First-principles data

formula	symmetry	system	functional	remark	result	lab value
ZrW2N3	I4/mmm	on the lattice of ZrTi2N3	r²SCAN	-	computed E_gap 0.00 eV	-
TaTiRu₂Co₂	#44	-4.5% isotropic strain within the (010) plane	r²SCAN	-	V/N 13.1 Å3/atom	-
diarsenic tritelluride (As₂Te₃)	-	two-dimensional crystal, biaxially strained in plane by +2.4%	PBE+D3(BJ)	-	electron affinity χ 4.50 eV	-
ordered Hg₀.₈Zn₀.₂S₀.₄Se₀.₆	#44	in the unit cell of Cd₄ZnS₂Se₃	PBEsol	-	average nearest-neighbour interatomic distance 2.475 Å; average Hg-site bond length (4 nearest neighbors) 2.598 Å	-
Nb₂WCN₂	#8	-	PBE	-	formation enthalpy -0.76 eV/atom	-
Al4P3N	Amm2	-	MACE-MPA-0 (machine-learned potential)	without LO-TO splitting	highest phonon wavenumber at q = 0 (without LO–TO splitting) 548 cm-1	-
Nb₃N₂	#166	-	PET-MAD-S 1.6 (machine-learned potential)	-	V/N 12.6 Å3/atom	-
Ba₂LaNbS₆	#12	-0.8% isotropic strain within the (001) plane	PBE	-	a-axis lattice constant 12.33 Å; b-axis length 7.165 Å; c lattice constant 7.442 Å; volumetric mass density 4.258 g/cm^3; average nearest-neighbour interatomic distance 2.643 Å; distance from sulfur to the closest atom in its first coordination shell 2.457 Å	-
CuPt-ordered Ga₀.₅Al₀.₅As	-	-	PBEsol	without LO-TO splitting	highest phonon wavenumber at q = 0 (without LO–TO splitting) 358 cm-1	-
TiSi₂O₆	#5	-1% isotropic strain within the (001) plane	PBE	-	harmonic average of the effective mass of holes over crystal directions 2.632 m_0; strain energy per atom 0.795 meV atom⁻¹; average in-plane normal stress (+ tensile, − compressive) -0.633 GPa	-
ferric niobate (FeNbO₄)	#65	ferromagnetically ordered	PBEsol	-	DOS within ~0.4 eV of EF 0.335 states/eV per atom; near-EF spin polarization -18.61 %; highest spin magnetic moment among all atomic sites 3.888 μ_B	-
Mn5CdS	P4/mmm	-	PBEsol	-	formation enthalpy 0.12 eV/atom	-
NaLaZr₂O₆	#44	+3.6% isotropic strain within the (001) plane	SevenNet-0 (machine-learned potential)	-	V/N 14.5 Å3/atom	-
Ru₂CoNiSi₈	#8	-1% [001] uniaxial strain	r²SCAN	-	a-axis lattice constant 12.51 Å; b-axis length 3.765 Å; c lattice constant 6.904 Å; volumetric mass density 5.580 g/cm^3; average nearest-neighbour interatomic distance 2.300 Å; distance from nickel to the closest atom in its first coordination shell 2.275 Å	-
fcc elemental rhodium	-	-	PBEsol	-	DOS within ~0.2 eV of EF 1.286 states/eV per atom; avg. Fermi velocity vF 6.147 10⁵ m/s; modulus of rigidity (Hill average) 170.6 GPa; polycrystalline Young's modulus (Hill) 428.3 GPa; elastic stiffness constant C11 461.4 GPa; elastic stiffness constant C12 206.0 GPa	shear modulus 153 GPa, Young's modulus 379 GPa (fcc), C11 413 GPa (fcc, 300 K), C12 194 GPa (fcc, 300 K)
HfSeTe	-	two-dimensional crystal	PBE	-	work function 4.71 eV	-
ScPb₂TaO₆	#38	-1% isotropic strain within the (001) plane	PBE	-	wavenumber of the lowest-lying optical phonon at the Brillouin zone centre (negative if imaginary) 48.47 cm-1	-
RbNi₄In₆	#187	-	SevenNet-l3i5 (machine-learned potential)	-	formation enthalpy -0.01 eV/atom	-
In2SeS	Pmn21	+1.6% biaxial strain in the (001) plane	PBE+D3	-	harmonic average of the effective mass of holes over crystal directions 0.619 m_0	-
Ti₆CN₅	#12	-1.5% isotropic strain within the (001) plane	PET-OMat-S (machine-learned potential)	-	strain energy per atom 7.870 meV atom⁻¹; average in-plane normal stress (+ tensile, − compressive) -8.856 GPa	-
GeSi5	P3m1	-	PET-MAD-S 1.6 (machine-learned potential)	-	elastic stiffness constant C44 47.97 GPa; Poisson's ratio (Hill) 0.238; empirical-model Hv 8.079 GPa; polycrystalline longitudinal sound velocity 7.370 km s⁻¹; polycrystalline shear wave velocity 4.319 km s⁻¹; θD from the mean sound velocity 520.4 K	-
InVN₂Cl₂	#8	-1% isotropic strain within the (100) plane	PBE+D3(BJ)	-	V/N 18.5 Å3/atom	-
LaBrCl2	Pm	+1.5% uniaxial strain along [100]	PBEsol	-	computed minimum direct band gap 3.666 eV	-
ordered PbZr₀.₅Hf₀.₅O₃	#123	in the unit cell of Pb₂ZrTiO₆	AM05	-	harmonic average of the effective mass of holes over crystal directions 0.434 m_0	-
SnSi₅	#156	-	PBEsol	-	formation enthalpy 0.10 eV/atom	-
tantalum dioxide fluoride (TaO₂F)	#123	-0.75% [110] uniaxial strain	PET-OMAD-S (machine-learned potential)	-	strain energy per atom 0.522 meV atom⁻¹; uniaxial tensile stress (negative in compression) -1.497 GPa	-
diyttrium tritelluride (Y₂Te₃)	-	two-dimensional crystal	vdW-DF-cx	-	electron affinity χ 4.71 eV	-
rock-salt muriate of potash	#225	-	r²SCAN	-	V/N 31.1 Å3/atom	volume 31.15 Å³/atom (diffraction)
ordered In₀.₂Ga₀.₈As	#160	-	PBEsol	-	V/N 24.4 Å3/atom	-
AsPSeTe₂	#160	-	LDA	-	wavenumber of the lowest-lying optical phonon at the Brillouin zone centre (negative if imaginary) 61.77 cm-1	-
CoGeH₃	#63	P = 4 GPa	r2SCAN+rVV10	-	computed E_gap 0.00 eV	-
CdZnAsI	#160	(0001)-plane biaxial strain: -3%, cell clamped out of plane	PET-OMAD-S (machine-learned potential)	without LO-TO splitting	highest phonon wavenumber at q = 0 (without LO–TO splitting) 266 cm-1	-